formula  space group  system  functional  result  experiment
trigonal vanadium bromide VBr2  P-3m1, trigonal  at the lattice parameters of VI2  LDA  net magnetic moment 1.0 μB/atom  -
CdCl2-type NiCl2  -  (0001) biaxial strain, ε = -1%  PBE+D3(BJ)  net magnetic moment 0.7 μB/atom  -
monoclinic aluminum chloride AlCl3  C2/m, monoclinic  -  PET-MAD-S 1.6+D3(BJ) (machine-learned potential)  volume 22 Å³/atom  volume 22.09 Å³/atom (diffraction)
γ′-TaCo3  -  -  PBEsol  elastic constant C44 191.9 GPa; Poisson's ratio (Hill average) 0.266; longitudinal speed of sound in a polycrystal 6.084 km/s; transverse speed of sound in a polycrystal 3.433 km/s; elastic Debye temperature 502.8 K  -